At the PBEsol level, Nb3Ru4Ni [I4/mmm] shows a transverse acoustic velocity v_T in polycrystalline form of 2.901 km/s and a Debye temperature from elastic constants of 396.5 K. According to PET-OMat-S (machine-learned potential), strontium cobalt gallium oxide (SrCoGaO6) [No. 163] has a transverse acoustic velocity v_T in polycrystalline form of 2.627 km/s and a Debye temperature from elastic constants of 370.6 K. At the GFN1-xTB (tight binding) level, ordered InP0.5As0.5 [No. 115] shows a transverse acoustic velocity v_T in polycrystalline form of 1.922 km/s and a Debye temperature from elastic constants of 214.1 K. At the r2SCAN level, Cu2Cr3VS8 [R-3m] shows a transverse acoustic velocity v_T in polycrystalline form of 2.655 km/s and a Debye temperature from elastic constants of 346.1 K. According to PET-MAD-S 1.6 (machine-learned potential), PbSi2Ge3 [No. 21] has a transverse acoustic velocity v_T in polycrystalline form of 2.535 km/s and a Debye temperature from elastic constants of 289.2 K. At the PBEsol level, ordered Ga0.2Al0.8As0.8Sb0.2 [No. 119] shows a transverse acoustic velocity v_T in polycrystalline form of 2.994 km/s and a Debye temperature from elastic constants of 343.4 K. According to PBEsol, calcium rhodium cobalt phosphide (CaRhCoP2) [No. 119] has a transverse acoustic velocity v_T in polycrystalline form of 3.615 km/s and a Debye temperature from elastic constants of 490.1 K. At the PET-MAD-S 1.6 (machine-learned potential) level, Sc3RhGaAl2SnGe [Ima2] shows a transverse acoustic velocity v_T in polycrystalline form of 3.226 km/s and a Debye temperature from elastic constants of 403.7 K. At the r2SCAN level, gallium aluminum nitride (Ga2AlN3) [No. 21] shows a transverse acoustic velocity v_T in polycrystalline form of 4.734 km/s and a Debye temperature from elastic constants of 702.2 K. At the r2SCAN level, ThSnTe3 [P21/m] shows a transverse acoustic velocity v_T in polycrystalline form of 1.791 km/s and a Debye temperature from elastic constants of 180.8 K. At the r2SCAN level, Co4Mn3Fe [Im-3m] shows a transverse acoustic velocity v_T in polycrystalline form of 3.787 km/s and a Debye temperature from elastic constants of 555.8 K. At the r2SCAN level, intermetallic V2MnPd9 [No. 123] (fixed Nb2MnPd9 cell) shows a transverse acoustic velocity v_T in polycrystalline form of 2.490 km/s and a Debye temperature from elastic constants of 334.6 K. According to Stillinger-Weber (force field), ordered Zn0.5Cd0.5S0.5Se0.25Te0.25 [No. 40] has a transverse acoustic velocity v_T in polycrystalline form of 2.534 km/s and a Debye temperature from elastic constants of 287.4 K. At the r2SCAN level, intermetallic FeCo2Al4 [No. 139] (remark: doubtful) shows a transverse acoustic velocity v_T in polycrystalline form of 4.492 km/s and a Debye temperature from elastic constants of 627.3 K. According to PBEsol, monoclinic fergusonite lutetium orthoniobate has a transverse acoustic velocity v_T in polycrystalline form of 2.942 km/s and a Debye temperature from elastic constants of 432.0 K. According to PBEsol, V2CsS2O [No. 123] has a transverse acoustic velocity v_T in polycrystalline form of 3.130 km/s and a Debye temperature from elastic constants of 388.6 K. At the r2SCAN level, barium hafnium sulfide (Ba2HfS4) [No. 55] shows a transverse acoustic velocity v_T in polycrystalline form of 2.314 km/s and a Debye temperature from elastic constants of 253.9 K. According to PET-OMAD-S (machine-learned potential), intermetallic LuPd3Au [No. 1] (P1 ordered phase, 44% dissimilar pairs) has a transverse acoustic velocity v_T in polycrystalline form of 1.833 km/s and a Debye temperature from elastic constants of 240.5 K. At the PBEsol level, cadmium mercury sulfide (Cd2HgS3) [No. 44] shows a transverse acoustic velocity v_T in polycrystalline form of 1.718 km/s and a Debye temperature from elastic constants of 197.1 K. At the PET-OMAD-S (machine-learned potential) level, intermetallic ZrAuIn [No. 111] shows a transverse acoustic velocity v_T in polycrystalline form of 1.706 km/s and a Debye temperature from elastic constants of 202.1 K. According to MACE-MPA-0 (machine-learned potential), Ag2Sb2MnSe6 [C2] (C2 order with 44% unlike pairs) has a transverse acoustic velocity v_T in polycrystalline form of 1.525 km/s and a Debye temperature from elastic constants of 174.9 K. According to PET-MAD-S 1.6 (machine-learned potential), CdAg2SiSTe3 [No. 1] (P1 ordered phase, 50% dissimilar pairs) has a transverse acoustic velocity v_T in polycrystalline form of 1.567 km/s and a Debye temperature from elastic constants of 170.9 K. At the PET-OMat-S (machine-learned potential) level, Li2HgSiSSe3 [P1] (P1 order with 50% unlike pairs) shows a transverse acoustic velocity v_T in polycrystalline form of 1.838 km/s and a Debye temperature from elastic constants of 212.1 K. According to PBEsol, scandium iron selenide (Sc3FeSe6) [No. 148] has a transverse acoustic velocity v_T in polycrystalline form of 2.022 km/s and a Debye temperature from elastic constants of 240.4 K. According to PET-MAD-S 1.6 (machine-learned potential), BeZnPb2As4 [P1] has a transverse acoustic velocity v_T in polycrystalline form of 2.187 km/s and a Debye temperature from elastic constants of 247.4 K. According to MACE-MPA-0 (machine-learned potential), Cu2PtNiAl4 [Fmm2] has a transverse acoustic velocity v_T in polycrystalline form of 2.212 km/s and a Debye temperature from elastic constants of 314.9 K. At the PBEsol level, Sr3Fe2O4Br2 [I4/mmm] shows a transverse acoustic velocity v_T in polycrystalline form of 2.398 km/s and a Debye temperature from elastic constants of 305.6 K. At the MACE-MPA-0 (machine-learned potential) level, silver copper manganese selenide (AgCu2MnSe4) [No. 40] shows a transverse acoustic velocity v_T in polycrystalline form of 1.516 km/s and a Debye temperature from elastic constants of 179.2 K. At the r2SCAN level, palladium monogermanide [No. 63] (fixed PdSb cell) shows a transverse acoustic velocity v_T in polycrystalline form of 1.675 km/s and a Debye temperature from elastic constants of 202.5 K. As measured, unstrained PdGe (orthorhombic MnP-type, Pnma) has a Debye temperature of 299 K (ceramic, calorimetric, low-temperature specific heat fit below 6 K). According to r2SCAN, ordered Rb2Zr0.5Ti0.5As2 [No. 23] has a transverse acoustic velocity v_T in polycrystalline form of 1.491 km/s and a Debye temperature from elastic constants of 151.3 K. According to PBEsol, Ac2HfN2Se2 [I4/mmm] has a transverse acoustic velocity v_T in polycrystalline form of 2.568 km/s and a Debye temperature from elastic constants of 309.1 K. According to r2SCAN, Cd3P2O8 [No. 2] has a transverse acoustic velocity v_T in polycrystalline form of 2.118 km/s and a Debye temperature from elastic constants of 299.9 K.